vdW-DF3-opt2 gives 1T-ZrSe2 (P-3m1) an enthalpy of formation of -1.36 eV per atom. rVV10 gives α-FeP4 a mean atomic volume of 15.0 Å^3/atom. In the lab, FeP4 (C2221) shows a volume of 14.13 Å³/atom (diffraction). HSE06 predicts that RhPb (P6/mmm) has a cell length a of 5.673 Å and a cell parameter along the c axis of 4.436 Å. Experiment gives RhPb (P6/mmm) a = 5.678, c = 4.428 Å (CoSn type, X-ray diffraction). r²SCAN+D3 gives trirutile ZnTa2O6 a mean atomic volume of 11.4 Å^3/atom. Measurements on ZnTa2O6 (Pbcn) find a volume of 11.32 Å³/atom (diffraction). r²SCAN0 gives L12 Ni3Al a compression modulus of 192 GPa. In experiments on Ni3Al (Pm-3m), the bulk modulus is 179.3 GPa (L1_2). revPBE+D3 predicts that filled skutterudite CeFe4P12 has a modulus of elasticity in shear (isotropic) of 149 GPa, an aggregate Young's modulus of 351 GPa, an orientation-averaged Poisson's ratio of 0.181, an elastic modulus C11 of 402 GPa, an elastic modulus C12 of 74.7 GPa and an elastic modulus C13 of 74.7 GPa. r²SCAN+D4 predicts that monoclinic HfO2 has a cell length a of 5.102 Å, a length of lattice vector b of 5.178 Å, a cell parameter along the c axis of 5.279 Å and an interaxial angle β of 99.40 degrees. In experiments on it, a = 5.116, b = 5.172, c = 5.295 Å (on the paper's own axes). r²SCAN predicts that KAsSe2 (#9) has a cohesion energy of 2.92 eV per atom.